First-principles data

* TiSnTaS6 [Cm]: rVV10 B_0 39 GPa
* AgCuO₂ [I4₁22]: LDA B_0 158 GPa [experiment: AgCuO2 (C2/m): bulk modulus = 118.2 GPa (high-pressure X-ray powder diffraction to 36 GPa)]
* BeSiAs₂ [Pmn2₁]: r2SCAN B_0 81 GPa
* Cd₂CaSbBr₃ [P4/mmm]: PBEsol B_0 38 GPa
* Fe₂BiScO₆ [R3]: SevenNet-l3i5 (machine-learned potential) B_0 137 GPa
* MgBaSi [Pnma]: MACE-MPA-0 (machine-learned potential) B_0 37 GPa
* NiRh₃ [Pmmm]: r2SCAN B_0 268 GPa
* Zn₃Au₂Ni [P4/mmm]: PBEsol B_0 150 GPa
* Cu₂V₃ [I4/mmm]: PBEsol B_0 191 GPa
* Sb₂SeTe₂ [P2/m]: rev-vdW-DF2 B_0 29 GPa [experiment: Sb2SeTe2 (R-3m): bulk modulus = 44 GPa (powder, high-pressure X-ray diffraction)]
* Pd3Tl2SeS [R3m]: PET-OMAD-S (machine-learned potential) B_0 63 GPa
* Cu₂SiS₃ [Imm2]: PBEsol B_0 94 GPa